Computed values

c-hafnium(IV) nitride, Te-for-Hf substitution, 1 of 24 replaced / GW (G0W0 from PBEsol) / theoretical widest gap near the Fermi level 1.566 eV / theoretical gap between filled and empty levels 1.566 eV [lab value: undoped Hf3N4 (I-43d): band gap = 2.05 eV (soft X-ray absorption and emission spectroscopy)]